Compound	Space group	Case	lab value	Functional	Remark	Result
CdSe2Sn	R-3m, #166	constrained to the PbSnSe2 lattice	-	PET-OMat-S (machine-learned potential)	without LO-TO splitting	highest optical phonon frequency at Γ 122 cm⁻¹
Pb8SSe7	Amm2	+1% uniaxial strain along [100]	-	GFN1-xTB (tight binding)	-	elastic strain energy 2.218 meV per atom; applied uniaxial stress (σ > 0 for tension) 2.689 GPa
CoCu	P-6m2, #187	+2.25% equibiaxial strain in (10-10), other strain components zero	-	DFT (LDA)	-	density of states within about 0.2 eV of the Fermi energy 1.173 states/eV per atom; mean magnitude of the group velocity on the Fermi surface 2.795 10⁵ m/s; spin polarisation in the vicinity of the Fermi level -66.91 %; max. atomic spin moment m_s 1.475 μ_B; elastic strain energy 14.27 meV per atom; average in-plane stress (tensile positive) 9.477 GPa
L12 Pd3Pt	-	-	-	WC	-	density of states within about 0.2 eV of the Fermi energy 1.983 states/eV per atom; mean magnitude of the group velocity on the Fermi surface 2.672 10⁵ m/s
BaHfO6PbZr	Pmmm, #47	+1% uniaxial strain parallel to [010]	-	HSE06@PBE	-	calculated bandgap energy 4.65 eV
GeBi2Te4	-	sheet, +1.5% biaxial strain in its plane	-	DFT-PBE	-	average nearest-neighbor distance 3.052 Å; geometric thickness (center to center of the outermost atoms) 11.17 Å; shortest bond length from Ge to its first coordination sphere 2.876 Å; distance from germanium to the furthest atom in its first coordination sphere 2.876 Å
ordered Ge0.25Si0.75	Pmn21, #31	+3% equibiaxial strain in (010), other strain components zero	Ge0.25Si0.75 (diamond-type random alloy, Fd-3m): highest zone-centre phonon 502 cm⁻¹ (film, 300 K, Raman scattering)	DFT-PBEsol	without LO-TO splitting	highest optical phonon frequency at Γ 464 cm⁻¹
zinc metal	Fm-3m, #225	-	Zn (P63/mmc): band gap 0 eV (a metal, no gap)	revPBE	-	calculated bandgap energy 0.00 eV
LaO6Y3	P3m1, #156	-	-	DFT-PBEsol	-	hole effective mass (harmonic mean over directions) 1.072 m_0
ordered Mg0.5Zn0.5O	P3m1, #156	biaxial ε_∥ = +0.8%, (0001) plane	-	DFT-PBE	-	electron effective mass m* 0.26 m_0
CsCl-type CoFe	-	biaxial ε_∥ = -1.2%, (001) plane	-	DFT-PBEsol	-	lowest optical-branch frequency at the BZ center (negative for an imaginary mode) 252.4 cm⁻¹
Ga2TeSe	Cm	-	-	PBE+D3(BJ)	-	volume 26.6 A^3/atom
ordered K0.5Na0.5AlTe2	I422, #97	+3% uniaxial strain parallel to [001]	-	PBE0@PBE	-	calculated bandgap energy 2.82 eV
MoNb2CN2	P-6m2	-	-	DFT (r2SCAN)	-	density of states within about 0.2 eV of the Fermi energy 0.291 states/eV per atom
ordered Sn0.5Si0.5O2	P21, #4	-	-	DFT-PBE	-	volume 16.6 A^3/atom
L12 Co3Nb	-	-	-	DFT-PBE	-	volume 12.0 A^3/atom
NbSe4Ti	Pmn21, #31	-	-	MACE-MPA-0 (machine-learned potential)	without LO-TO splitting	highest optical phonon frequency at Γ 252 cm⁻¹
ordered In0.5Al0.5P0.5As0.5	Pmm2, #25	at 1 GPa	-	DFT-PBE	-	distance from aluminum to the furthest atom in its first coordination sphere 2.472 Å; volumetric change -1.506 %
HfMoN2	Pmm2, #25	-	-	SevenNet-0 (machine-learned potential)	-	lowest optical-branch frequency at the BZ center (negative for an imaginary mode) 105.6 cm⁻¹
CoNi4Si10	I4/m, #87	-	-	DFT (LDA)	-	calculated bandgap energy 0.00 eV
KLaO6Zr2	Amm2, #38	-	-	DFT-PBEsol	doubtful	electron effective mass m* 0.70 m_0
CdSb2Si	R3m, #160	-	-	rev-vdW-DF2	-	E_f 0.22 eV per atom
berlinite (aluminium orthophosphate)	P3121, #152	+3% strain along the [11-20] axis, no transverse cell relaxation	-	DFT-PBEsol	doubtful	hole effective mass (harmonic mean over directions) 3.972 m_0
Zn5S2SeTe2	I-4m2	-	-	DFT-PBE	-	E_f -0.60 eV per atom